Computed values

Compound  Symmetry  System  Method  Remark  Formation energy [eV per atom]  lab value
Ag3Au3In2  Pmm2  -  PBEsol  -  -0.01  -
CuAu-type PtNi  -  -  r2SCAN  doubtful: it includes the strain energy of another functional's geometry  -0.13  Pt0.5Ni0.5 (alloy, Fm-3m): formation enthalpy = -9.264 kJ/mol (298 K, solid solution, from solid Pt and Ni)
MgScB4  Immm  -  PET-OMat-S (machine-learned potential)  -  -0.47  -
K5SrCaP3  I-4m2  -  PBE  -  -0.50  -
orthorhombic barium hydride  -  -  MACE-MPA-0 (machine-learned potential)  -  -0.56  formation enthalpy = -178.7 kJ/mol (single crystal, 298 K)
Pt₆SeS₅Te₆  P31m  -  rev-vdW-DF2  doubtful: it includes the strain energy of another functional's geometry  -0.33  -
GaInSb₂  P3m1  -  PBEsol+D3  -  -0.07  -
Na3As-type rubidium arsenide  P6₃/mmc  -  LDA  doubtful: it includes the strain energy of another functional's geometry  -0.30  -
sodium tungstate  Fd3̄m  -  optB88-vdW  -  -2.47  formation enthalpy = -1547 kJ/mol (cubic, 298 K)
Zn₂Cd₂SiGeS₈  C2/m  -  PBE  -  -0.45  -
Sn₆InAu₅  C2/m  -  PBE  -  -0.10  -
SnSi₂CGe₂  P3m1  -  MACE-MPA-0 (machine-learned potential)  -  0.28  -
InSbTe3  R3m  -  vdW-DF2  doubtful: it includes the strain energy of another functional's geometry  0.01  -
GaSe  P-6m2  sheet, 1 layer  LDA  doubtful: it includes the strain energy of another functional's geometry  -0.52  -
beta-silicon nitride  -  -  PET-MAD-S 1.6 (machine-learned potential)  -  -1.30  formation enthalpy = -828 kJ/mol (powder, 298.15 K, fluorine combustion calorimetry)
lutetium tantalate  C2/m  -  r2SCAN  -  -3.48  -
NiPd₂RuSi₈  Cm  -  PBEsol  -  -0.38  -
LaNaOSe  R3m  -  MACE-MPA-0 (machine-learned potential)  -  -2.19  -
Ni₆Pd₆CoFeV₂  I4̄2m  -  MACE-MPA-0 (machine-learned potential)  -  -0.08  -
MoWTe₄  Cm  free-standing 2D crystal, number of layers: 1  BLYP  doubtful: it includes the strain energy of another functional's geometry  0.01  -
CoCu2  C2/m  -  PET-OMat-S (machine-learned potential)  -  0.12  -
SnZnHgSe₂S₂  C2  -  PBEsol  -  -0.41  -
BaCdSbF  P4/nmm  -  PBEsol  doubtful: it includes the strain energy of another functional's geometry  -1.80  -
cadmium titanate  R3c  -  PBEsol  doubtful  -2.33  CdTiO3 (R-3): formation enthalpy = -1231 kJ/mol (298 K, Barin's thermochemical tables)